Within PBE, Co6 Ge3 Mg1 Si3 [P-6m2, No. 187] is found to have a density of states N(E) averaged over approximately EF ± 0.4 eV of 0.536 states/eV per atom.

In the lab, Cr2Te3 (P-31c) shows an ordered moment of 2.78 μB (for Cr, the largest of three Cr sites, by neutron scattering, on a single crystal). chromium(III) telluride [R-3, No. 148] was studied in LDA, where its density of states N(E) averaged over approximately EF ± 0.2 eV equals 0.450 states/eV per atom, its spin polarisation in the vicinity of the Fermi level equals 46.08 % and its largest atomic spin magnetic moment equals 2.998 Bohr magnetons.

As measured, unstrained BaZr0.5Sn0.5O3 (alloy, Pm-3m) has a band gap of 4.2 eV (UV-vis diffuse reflectance at room temperature). Within HSE06@PBE, Ba2 O6 Sn1 Zr1 [P4/mmm, No. 123] (uniaxial strain ∥ [001]: -3%, transverse dimensions constant) is found to have a calculated minimum direct energy gap of 4.795 eV.

Within HSE06, a two-dimensional (2D) nanosheet of Ge1 S6 Sn2 (at the lattice parameters of Sn2GeSe6) is found to have a VBM depth below vacuum of 7.60 eV.

Al1 In1 Sb2 [R3m, No. 160] was studied in PBEsol, where its bulk modulus K equals 48 GPa.

Mo2 S7 Se1 W2 [Pm, No. 6] was studied in PBE+D3(BJ), where its formation energy equals -0.93 eV atom⁻¹.

Within PBE+D3, wurtzite gallium antimonide (-1.2% [11-20] uniaxial strain) is found to have a lowest ω_opt(Γ) (< 0 if imaginary) of 73.69 cm-1.

C2 Mn6 Si1 Sn1 [P4/mmm, No. 123] ((001) in-plane biaxial strain of +2.4%) was studied in r2SCAN, where its magnetic moment per atom equals 1.58 μB per atom.

Cu1 Ni1 Se1 Te1 [R3m, No. 160] was studied in PET-OMat-S (machine-learned potential), where its elastic constant C44 equals 38.56 GPa, its νH equals 0.348, its polycrystalline longitudinal sound velocity equals 4.019 km s⁻¹, its transverse acoustic velocity vT in polycrystalline form equals 1.942 km s⁻¹ and its Debye temperature from elastic constants equals 248.6 K.

Within PBEsol, In1 O4 Sc1 Zn1 [R3m, No. 160] (+1.6% equibiaxial strain in (11-20), other strain components zero) is found to have a calculated minimum direct energy gap of 1.655 eV.

Within PBE, Nb1 O4 Ta1 [Cmmm, No. 65] is found to have a lattice parameter a of 7.029 angstrom, a unit-cell parameter b of 7.034 angstrom, a unit cell dimension c of 2.905 angstrom, a D_calc of 7.811 g/cm^3, a mean nearest-neighbor separation of 2.029 angstrom and a minimum first-shell coordination distance d_min of Nb of 2.042 angstrom.

Within r2SCAN, Ag2 In1 [Cm, No. 8] is found to have a density of states N(E) averaged over approximately EF ± 0.2 eV of 0.232 states/eV per atom.

Within AM05, Ge3 Sn1 [P21/m, No. 11] is found to have a density of states N(E) averaged over approximately EF ± 0.2 eV of 0.101 states/eV per atom.

Within AM05, Al1 In1 O3 [R3m, No. 160] is found to have a bulk modulus K of 185 GPa.

Ge1 In2 O7 Si1 [C2/m, No. 12] (C2/m site ordering, fraction of unlike pairs = 0%) was studied in MACE-MPA-0 (machine-learned potential), where its relative energy E_rel (reference: Cm ordering) equals 1.404 meV/atom.

La4 Ni1 O7 [C2/m, No. 12] was studied in PBE+U, where its formation energy equals -3.36 eV atom⁻¹.

Hf1 S8 Ti2 Zr1 [Pm, No. 6] was studied in PBE, where its D_calc equals 4.489 g/cm^3, its mean nearest-neighbor separation equals 2.492 angstrom, its lattice parameter a equals 6.472 angstrom, its unit-cell parameter b equals 3.730 angstrom, its unit cell dimension c equals 10.01 angstrom and its conventional-cell β equals 107.8 deg.

Within PET-OMAD-S+D3(BJ) (machine-learned potential), Al4TeSeS2 [P3m1] is found to have an elastic constant C44 of 11.46 GPa.

As1 Br6 Cs2 Cu1 [P4/mmm, No. 123] (under 6 GPa pressure) was studied in PBEsol, where its V/N equals 25.9 Å³/atom.

Within PBE, Br4 Cu5 F1 [I4/mmm, No. 139] is found to have a formation energy of -0.26 eV atom⁻¹.

rock-salt lead(II) telluride [Fm-3m, No. 225] (-2% [001] uniaxial strain) was studied in optB88-vdW, where its elastic strain energy equals 4.921 meV/atom and its axial stress under uniaxial loading (tensile positive) equals -2.232 GPa.

Bi1 O4 Se2 Y3 [Amm2, No. 38] ((010) in-plane biaxial strain of -1%) was studied in revPBE, where its me* equals 0.90 m_e.

Ga2 S1 Se1 [P3m1, No. 156] ((0001) in-plane biaxial strain of -1.5%) was studied in PBE+D3(BJ), where its V/N equals 22.7 Å³/atom.

Ge1 In1 La1 [P-6m2, No. 187] was studied in PBE, where its formation energy equals -0.57 eV atom⁻¹.

Experiment gives unstrained LaAlO3 (Pm-3m) a volume of 11.11 Å³/atom (diffraction). Within PBE, cubic LaAlO3 [Pm-3m] (-1.5% uniaxial strain along [111]) is found to have a V/N of 11.0 Å³/atom.

In experiments on Cd2Ta2O7 (Fd-3m), the volume is 12.71 Å³/atom (diffraction). Cd2Ta2O7 [Fd-3m] was studied in PBE, where its V/N equals 13.0 Å³/atom.

C4 Si1 Ti3 [P-43m, No. 215] was studied in GFN1-xTB (tight binding), where its V/N equals 11.6 Å³/atom.

WTaSi2 [P-6m2] was studied in PBE, where its V/N equals 15.6 Å³/atom.

Within PBEsol, C1 N1 Nb2 [Cmmm, No. 65] (applied [010]–[001] shear of +2.25%) is found to have a mean nearest-neighbor separation of 2.176 angstrom, a minimum first-shell coordination distance d_min of Nb of 2.137 angstrom and a maximum first-shell bond length around niobium of 2.272 angstrom.

GaAlNP [Pmm2] was studied in r2SCAN, where its formation energy equals -0.60 eV atom⁻¹.

Within PBE, Pb3 Pt4 Si3 [P-6m2, No. 187] is found to have a formation energy of -0.22 eV atom⁻¹.

orthorhombic zinc silicon nitride [Pna21, No. 33] ((001) in-plane biaxial strain of +1%) was studied in PBEsol, where its me* equals 0.32 m_e.